Q: What does DFT-PBE give for trigonal As2In6PSb3 (P31m, no. 157) (remark: doubtful: the k-mesh, or the interpolation on it, may be too coarse)?
A: The VRH shear modulus G is 20.02 GPa, the modulus of elasticity (Hill average) is 51.88 GPa, the ν (Hill average) is 0.296, the calculated Vickers hardness (empirical relation) is 3.023 GPa, the polycrystalline longitudinal sound velocity is 3.618 km/s and the speed of sound (shear waves, polycrystal) is 1.949 km/s.

Task: estimate the rSCAN result for monoclinic Cd2HgTe3 (Pm, no. 6) (remark: doubtful: it includes the strain energy of another functional's geometry).
Answer: formation energy -0.43 eV atom⁻¹

Task: estimate the rev-vdW-DF2 result for a sheet of GeGa2Te4 (R3m) (1 layer).
Answer: nearest-neighbor distance averaged over all atoms 2.790 Å, z_max − z_min of the atomic positions 10.25 Å and cell parameter a 4.052 Å

Task: estimate the PET-OMat-S (machine-learned potential) result for orthorhombic As2P2TlY3Zn (Cmm2, no. 35).
Answer: volume per atom 31.6 Å^3/atom

Task: estimate the DFT (LDA) result for monoclinic Al4O8Si (C2/m, no. 12) (remark: doubtful: it includes the strain energy of another functional's geometry).
Answer: formation energy -3.35 eV atom⁻¹

Task: estimate the DFT-PBEsol result for orthorhombic ordered AlAs0.125P0.125Sb0.75 (Amm2, no. 38).
Answer: conduction-band effective mass 0.19 m_e

Experimentally, bulk AlSb (F-43m) has a band gap of 1.6 eV.
Q: What does DFT-PBEsol give for AlSb (110) (8.7 Å thick film)?
A: The theoretical bandgap energy is 0.66 eV.

When PtTi3 (Pm-3n) is measured, a = 5.024 Å (A15).
Task: estimate the DFT-PBE result for Cr3Si-type PtTi3.
Answer: cell parameter a 5.042 Å